| Compound | Space group | System | Method | Remark | Result | measured |
|---|---|---|---|---|---|---|
| VGaMn₃Se₈ | No. 160 | (0001)-plane biaxial strain: +1% | hybrid DFT (HSE06) | doubtful | highest spin magnetic moment among all atomic sites 3.548 Bohr magnetons | - |
| PuOF | P4/nmm | - | PBEsol+SOC | - | highest spin magnetic moment among all atomic sites 4.639 Bohr magnetons; largest single-atom μ_orb (magnitude) 2.767 Bohr magnetons | - |
| CuAcTeO₆ | No. 149 | - | hybrid DFT (HSE06) | - | highest spin magnetic moment among all atomic sites 1.020 Bohr magnetons | - |
| VMnKF₆ | No. 149 | - | LDA+U | - | highest spin magnetic moment among all atomic sites 4.545 Bohr magnetons | - |
| CrCuSrS₃ | No. 11 | ↑↓↑↓ spin order | vdW-DF2 | - | highest spin magnetic moment among all atomic sites 2.842 Bohr magnetons; energy relative to the ferromagnetically initialized state 9.265 meV per Cr atom | - |
| CmO₂ | No. 225 | - | hybrid DFT (HSE06) | - | highest spin magnetic moment among all atomic sites 6.027 Bohr magnetons | - |
| NaCoRhF6 | P312 | on the lattice of AgCoRhF6 | PBEsol+U | - | highest spin magnetic moment among all atomic sites 2.725 Bohr magnetons | - |
| TmCsS₂ | No. 166 | (0001)-plane biaxial strain: -1% | LDA (VWN) | - | highest spin magnetic moment among all atomic sites 1.631 Bohr magnetons | - |
| Cu₂AgScF₈ | No. 82 | (001)-plane biaxial strain: +3.6% | SCAN+rVV10 | - | highest spin magnetic moment among all atomic sites 0.798 Bohr magnetons | - |
| NiSr₂TeO₆ | No. 71 | two-up, one-down spin sequence | DFT (PBEsol) | - | highest spin magnetic moment among all atomic sites 1.464 Bohr magnetons; magnetic energy difference E − E(FM start) -121.6 meV per Ni atom | - |
| InVSbF₆ | No. 143 | ↑↑ spin arrangement | r2SCAN+rVV10 | - | highest spin magnetic moment among all atomic sites 2.659 Bohr magnetons | - |
| WMnSr₂O₆ | No. 14 | (100)-plane biaxial strain: +2.4% | TASK | not the ground state | highest spin magnetic moment among all atomic sites 4.529 Bohr magnetons | unstrained WMnSr2O6 (P21/c): ordered moment = 4.54 μB (for Mn, 2.4 K, neutron powder diffraction) |
| CrCuO₄ | No. 63 | uniaxial [100] strain of +1.6%, laterally clamped | hybrid DFT (HSE06) | - | highest spin magnetic moment among all atomic sites 0.779 Bohr magnetons | - |
| CrNaTe₂ | No. 166 | - | hybrid DFT (HSE06) | - | highest spin magnetic moment among all atomic sites 3.439 Bohr magnetons | - |
| CrNi3Te4 | R3m | spins parallel | HISS | - | highest spin magnetic moment among all atomic sites 3.353 Bohr magnetons | - |
| PdMnSeS₃ | No. 8 | uniaxial [010] strain of +1.6%, laterally clamped | r2SCAN+rVV10 | - | highest spin magnetic moment among all atomic sites 3.233 Bohr magnetons; strain-induced change in total energy 1.936 meV per atom; uniaxial tensile stress (negative in compression) 2.152 GPa | - |